Simulation summary

compound, space group, case, theory, atomic volume [Å^3/atom], measured
monoclinic Pb6S5, No. 12, -, PET-OMAD-S (machine-learned potential), 26.8, -
Ruddlesden–Popper Cs2CdCl4, -, -, LDA, 30.6, volume 33.36 Å³/atom (diffraction)
rock-salt CdS, Fm-3m, +1% biaxial strain in the (001) plane, SCAN+rVV10, 20.4, unstrained CdS (F-43m): volume 24.81 Å³/atom (diffraction)
Rb2BiIO6, Fm-3m, -, r2SCAN, 15.1, -